Simulation summary

HSE06 run on IrAlCl6 (space group P2/c, #13) finished: calculated band gap = 3.74 eV
r2SCAN+rVV10 run on In2Ba2Te3 (space group R-3m, #166) finished: energy of formation = -1.29 eV/atom
HSE06 run on Mo3Zn2O8 (space group P63mc, #186) finished: calculated band gap = 2.93 eV; vs lab value: band gap = 1.75 eV (polar hexagonal A2Mo3O8 (kamiokite type), single crystal, optical transmittance)
r2SCAN+rVV10 run on GeSi5C6 (space group P31m, #157) finished: shear modulus = 194 GPa, Young's modulus = 452 GPa